First-principles data

Na2MoO2S2 [C2/c] by PBEsol (remark: doubtful: it relaxed to a cell whose proportions differ from the given one's by over 8%) → transverse speed of sound in a polycrystal 1.500 km/s, elastic Debye temperature 183.3 K
GeSi5N8 [F-43m, #216], +0.8% uniaxial strain parallel to [111] by PET-OMat-S (machine-learned potential) → volume 8.8 Å³/atom
Hg2ZnSSe2 [P3m1] by PBEsol → volume 25.4 Å³/atom
LaScZn2 [Fm-3m, #225] by PBEsol (remark: doubtful: the average over energy may be far from the value at the Fermi level itself, and can even change the other way) → density of states within about 0.2 eV of the Fermi level 1.193 states/eV per atom
InGaZnO4 [Imma, #74] by optB88-vdW+U → computed smallest direct gap 1.827 eV [experimental value: InGaZnO4 (R-3m): band gap 3.5 eV (single crystal)]
In7P2Sb5 [R3m, #160] by PBEsol (remark: without LO-TO splitting) → highest zone-center phonon 298 cm-1
SrNbSbO6 [Cm, #8] by optB86b-vdW → electron effective mass 0.72 m_e
AgCuZnGeTe4 [I-4, #82], (001) in-plane biaxial strain of -1.5% by PBEsol → density of states within about 0.2 eV of the Fermi level 0.118 states/eV per atom, energy relative to the unstrained cell 2.164 meV/atom, mean in-plane stress, positive in tension -0.848 GPa
Nb5Cr [Cmmm, #65] by r²SCAN → density 8.434 g/cm³, mean distance to the nearest neighbour 2.687 Å, lattice constant a 4.706 Å, lattice constant b 13.35 Å, lattice constant c 3.237 Å, mean distance from the Nb site to its first shell of neighbours 2.961 Å
LaNiPtGa [R3m] by SevenNet-0 (machine-learned potential) → bulk modulus 99 GPa
Cs2NaLuI6 [Fm-3m, #225] by PET-MAD-S 1.6+D3(BJ) (machine-learned potential) → shear modulus (Hill average) 9.08 GPa, Young's modulus (Hill average) 22.69 GPa, elastic constant C11 32.14 GPa, elastic constant C12 6.60 GPa, elastic constant C44 7.21 GPa, Poisson's ratio (Hill average) 0.250
kusachiite (Bi2CuO4) by PBEsol (remark: not the ground state) → volume 14.8 Å³/atom [experimental value: volume 14.90 Å³/atom (diffraction)]
NbIrCo2 [P4/mmm, #123], (110) in-plane biaxial strain of -1.6% by N12 → density of states within about 0.2 eV of the Fermi level 0.854 states/eV per atom, mean Fermi velocity 3.129 10⁵ m/s, Drude plasma energy (mean over directions) 4.817 eV, resistivity times mean free path, ρλ (mean over directions) 9.127 10⁻¹⁶ Ω m², energy relative to the unstrained cell 11.75 meV/atom, mean in-plane stress, positive in tension -8.723 GPa
ZrTiZnIn [P4mm, #99] by LDA → density of states within about 0.2 eV of the Fermi level 0.868 states/eV per atom, mean Fermi velocity 2.607 10⁵ m/s
SrAuAg [P-6m2, #187] by r²SCAN → volume 26.0 Å³/atom
Rb2KPdF6 [I4/m, #87] by vdW-DF3-opt1 → volume 17.5 Å³/atom